SevenNet-0+D3(BJ) (machine-learned potential) predicts that triclinic C52H32N6 [P-1, no. 2] (at 1 GPa) has an average volume per atom of 9.4 A^3/atom. In experiments on C52H32N6 (P-1) at ambient pressure, the volume is 10.63 Å³/atom (295 K, diffraction). PET-OMat-S (machine-learned potential) predicts that trigonal HfV3Cd2C2 [P3m1, no. 156] has a wavenumber of the lowest-lying optical phonon at the Brillouin zone centre (negative if imaginary) of 50.71 cm-1. r2SCAN gives monoclinic ordered Si2.5Ge1.5C [Cm, no. 8] (at 12 GPa) a longest Si–neighbour distance in the first coordination sphere of 2.291 angstrom and a volume strain εV of -8.563 %. PBEsol gives tetragonal ZrMnNi6 [P4/mmm, no. 123] a C13 of 155.0 GPa, a C33 of 280.0 GPa, a C44 of 119.8 GPa, a largest atomic spin magnetic moment of 3.256 Bohr magnetons, a ν_VRH of 0.302 and a vL (polycrystal) of 5.984 km/s. PBEsol gives orthorhombic CrMn2AlB4 [Pmmm, no. 47] (remark: without LO-TO splitting) an ω_max(Γ) of 951 cm-1. PBEsol+SOC predicts that tetragonal Fe2AuPdNi4 [P4/mmm, no. 123] has a mean density of states in a window of roughly ±0.2 eV centred on EF of 0.997 states/eV per atom, a largest atomic spin magnetic moment of 3.012 Bohr magnetons and a largest absolute orbital contribution to an atom's magnetic moment of 0.064 Bohr magnetons. mBEEF predicts that rock salt BaS (+2.4% biaxial strain parallel to (111), zero out-of-plane strain) has an energy relative to the unstrained structure of 10.38 meV/atom and a ⟨σ∥⟩ (tension positive) of 2.155 GPa. HSE06+D3(BJ) gives triclinic C8H22N2O20 [P-1, no. 2] (remark: doubtful) a hole effective mass (harmonic mean over directions) of 4.793 mₑ.